DFT results

With DFT-PBE, we obtain for the (11-20) surface of In4AlP3As2 (R3m) (8.3 Å film) a calculated band-gap energy of 1.3 eV.
Calculations on Bi1 I6 Sb1 (R3) with PBE+D3 yield a calculated band-gap energy of 2.1 eV.
With DFT (LDA), we obtain for ordered Al₀.₅Ga₀.₅As (P3m1) a calculated band-gap energy of 0.8 eV.
Calculations on ordered InSe₀.₅S₀.₅ (R3m) with PBE+D3 yield a calculated band-gap energy of 0.5 eV.
With DFT-HSE06, we obtain for a sheet of As2 Se3 (P2₁/c) (2L) a calculated band-gap energy of 1.8 eV. Experiment gives bulk As2 Se3 (P21/c) a band gap of 2.1 eV (crystalline).
With HSE06@PBE, we obtain for B1 ZnO a calculated band-gap energy of 2.4 eV. In the lab, ZnO (P63mc) shows a band gap of 3.37 eV (powder, 10 K, photoluminescence).
With WC, we obtain for ordered Sc₀.₈In₀.₂N (I4/mmm) a calculated band-gap energy of 0.2 eV.
Calculations on the (100) surface of ZnSnO3 (C2/m) (12.6 Å film) with HSE06@PBE yield a calculated band-gap energy of 2.3 eV. When ZnSnO3 (phase not stated) is measured, the band gap is 3.5 eV (1e+20 carriers per cm³).
With HSE06@PBE, we obtain for Cd3ZnTeSe3 (Amm2) a calculated band-gap energy of 1.4 eV.
Calculations on ordered LuSe₀.₅S₀.₅ (P4/mmm) with DFT-r2SCAN yield a calculated band-gap energy of 0.0 eV.
With DFT-r2SCAN, we obtain for Al5 As5 Ga1 P1 (Pm) a calculated band-gap energy of 1.7 eV.
Calculations on the (100) facet of Ta1 W1 (Cmmm) (11.3 Å thick) with DFT-PBE yield a calculated band-gap energy of 0.0 eV.
With DFT-PBE, we obtain for the (0001) facet of ordered Sn₀.₅Ge₀.₅ (R3̄m) (H-capped slab of thickness 7.1 Å) a calculated band-gap energy of 0.3 eV.
Calculations on the (110) facet of Al2 Cu1 Ni1 (P4/mmm) (6.2 Å thick) with WC yield a calculated band-gap energy of 0.0 eV.
With DFT (LDA), we obtain for Ag2 S1 (Cmcm) a calculated band-gap energy of 0.9 eV. In experiments on Ag2 S1 (monoclinic, P21/c), the band gap is 1.0 eV.
With AM05+U, we obtain for the (101̄1) facet of anti-CdI2-type Ti₂O (11.4 Å thick) a calculated band-gap energy of 0.0 eV.